Calculated properties

BaNiO2 in P3121 (spins parallel) was studied in r²SCANh, where its magnetic moment equals 0.50 μB per atom.
tetragonal iron indium nitride (Fe6In2N) in P4/mmm was studied in DFT (PBEsol) (remark: doubtful), where its magnetic moment equals 1.03 μB per atom.
CoPt2Pd5 in I4/mmm (spins alternating (110) planes) was studied in BEEF-vdW, where its magnetic moment equals 0.00 μB per atom.
rhombohedral yttrium cobalt titanium oxide (Y2CoTiO6) in R-3 was studied in DFT (PBEsol) (remark: doubtful), where its magnetic moment equals 0.30 μB per atom.
Within AM05, trigonal VTi2Si2C5 in P3m1 (biaxially strained by -1.5% in the (11-20) plane) is found to have a magnetic moment of 0.00 μB per atom.
hexagonal CeZnMg intermetallic in P6_3/mmc was studied in r2SCAN meta-GGA, where its magnetic moment equals 0.47 μB per atom.
orthorhombic iron nickel silicide (Fe5Ni4Si3) in Imm2 was studied in HISS, where its magnetic moment equals 1.39 μB per atom.
Within AM05, orthorhombic Mn2FeAl5 intermetallic in Amm2 is found to have a magnetic moment of 0.74 μB per atom.
Within DFT (PBEsol), tetragonal cobalt silicide (Co4Si) in I4/m (FM) is found to have a magnetic moment of 0.81 μB per atom.
orthorhombic Co5Ni3Pt2 intermetallic in Amm2 was studied in r2SCAN meta-GGA, where its magnetic moment equals 1.24 μB per atom.
Within r2SCAN meta-GGA, hexagonal UCoGa intermetallic in P-62m (biaxially strained by +0.8% in the (0001) plane) (remark: doubtful) is found to have a magnetic moment of 0.52 μB per atom. In the lab, unstrained UCoGa (P-62m) shows a saturation moment per atom of 0.2167 μB (spontaneous magnetization).
MnTe2 in Pnnm was studied in DFT-LDA, where its magnetic moment equals 0.00 μB per atom.
Within WC, hexagonal hafnium iron germanide (HfFe6Ge6) in P6/mmm (biaxially strained by -2.4% in the (10-10) plane) is found to have a magnetic moment of 0.50 μB per atom.
tetragonal PdPt4Ni3 intermetallic in I4/mmm was studied in TASK (remark: doubtful), where its magnetic moment equals 0.57 μB per atom.
Within DFT (PBEsol), monoclinic Ir7Ni3 intermetallic in C2/m (biaxially strained by +2.25% in the (001) plane) (remark: doubtful) is found to have a magnetic moment of 0.13 μB per atom.
Cs2CrBr6 in Fm-3m (+3% uniaxial strain along [110]) was studied in r2SCAN meta-GGA, where its magnetic moment equals 0.26 μB per atom.